Calculated properties

Task: estimate the PBEsol result for B1 CaSe (under uniaxial strain of +2.4% in the [111] direction, other dimensions fixed).
Answer: calculated lowest direct bandgap 2.814 eV
In experiments on unstrained CaSe (NaCl type, Fm-3m), the smallest direct gap is 4.9 eV (single crystal, 2 K, direct gap at X point).

Task: estimate the PET-OMat-S (machine-learned potential) result for La₂CoAlO₆ (P4/mmm, No. 123).
Answer: K0 177 GPa

Task: estimate the PBEsol result for In₃P₂As (I-4m2, No. 119) (-0.8% equibiaxial strain in (100)).
Answer: strain-induced change in total energy 1.279 meV/atom and average in-plane stress (tensile positive) -0.980 GPa

Task: estimate the MACE-MPA-0 (machine-learned potential) result for Sr₂RuZrO₆ (I4/m, No. 87).
Answer: cell volume per atom 13.5 Å^3/atom

Q: What does PBEsol give for Pb8S7Se (P2/m) (-0.75% biaxial strain in the (001) plane)?
A: The strain-induced change in total energy is 0.796 meV/atom and the average in-plane stress (tensile positive) is -0.620 GPa.

Task: estimate the PET-OMat-S (machine-learned potential) result for MgCu₂ (I4/mmm, No. 139).
Answer: heat of formation -0.06 eV atom⁻¹
As measured, MgCu2 (Fd-3m) has a formation enthalpy of -0.1316 eV/atom (calorimetry).

Task: estimate the LDA result for In4GaBi5 (I-4m2) (on the lattice of In4GaSb5) (remark: doubtful).
Answer: electronic DOS in a window of about ±0.2 eV centered on the Fermi energy 0.062 states/eV per atom

Q: What does LDA give for HgO (P3₂21, No. 154)?
A: The heat of formation is -0.70 eV atom⁻¹.
Measurements on HgO (P3221) find a formation enthalpy of -90.5 kJ/mol (yellow, hexagonal).